Simulation summary

We ran DFT (r2SCAN) on Mg3Pd12In [P4/mmm] and found that its resistivity–mean free path product along the worst axis is 14.8 ×10⁻¹⁶ Ω m². We ran DFT (r2SCAN) on TiVCP [P-6m2] and found that its C_abs/V of a small sphere in water (400–700 nm) is 13 μm²/μm³ and its C_abs/V of a small sphere in water (700–1350 nm) is 4.2 μm²/μm³. We ran DFT (r2SCAN) on Rb4SnO4 [P-1] and found that its volume is 22.6 A^3/atom. Measurements on Rb4SnO4 (P-1) find a volume of 22.45 Å³/atom (293 K, diffraction). We ran DFT (r2SCAN) on NaLuCu2P2 [P-3m1] and found that its Lu 5d PDOS per atom integrated over occupied states is 2.3, its Lu 4f PDOS per atom integrated over occupied states is 14, its occupied Lu 4f band center relative to the Fermi level is -5.36 eV, its Cu 3d PDOS per atom integrated over occupied states is 9.7, its occupied Cu 3d band center relative to the Fermi level is -3.71 eV and its P 3p PDOS per atom integrated over occupied states is 4.3. When HfNiCu4 [F-43m] is calculated with DFT (r2SCAN), the bulk modulus B is 172 GPa. When AgAu2Bi [P4/mmm] is calculated with DFT (r2SCAN), the C_abs/V of a small sphere in water (400–700 nm) is 16 μm²/μm³ and the C_abs/V of a small sphere in water (700–1350 nm) is 3.9 μm²/μm³. When Cs2NaCrH6 [P-3m1] is calculated with DFT (r2SCAN), the heat of formation is -0.29 eV per atom. When LiCd2IO6 [R-3] is calculated with r2SCAN shifted to the HSE06 gap, the optical absorption edge at 1 μm⁻¹ (direct transitions only) is 4.31 eV, the calculated offset of the absorption onset above the band gap is 0.95 eV, the optical absorption edge at 10 μm⁻¹ (direct transitions only) is 4.72 eV, the α_dir(589 nm) is 0.00 per μm and the photovoltaic efficiency limit of a 0.5 μm film from direct optical transitions is 0.1 %. When HoMn6Ge6 [P6/mmm] is calculated with DFT (r2SCAN), the average QTAIM charge of Ho is 1.53 e, the average QTAIM charge of Mn is 0.26 e and the average QTAIM charge of Ge is -0.52 e. We ran DFT (r2SCAN) on La5Ni [Cm] and found that its volume dependence of the magnetic moment, ∂ln m/∂ln V is 3.63 and its bulk modulus under hydrostatic loading is 18.6 GPa. When LiReBr6 [C2/m] is calculated with r2SCAN+rVV10, the m(Re) is 1.41 μ_B. When ordered Ba0.5Sr0.5Ag [Amm2] is calculated with DFT (r2SCAN), the volume is 34.1 A^3/atom.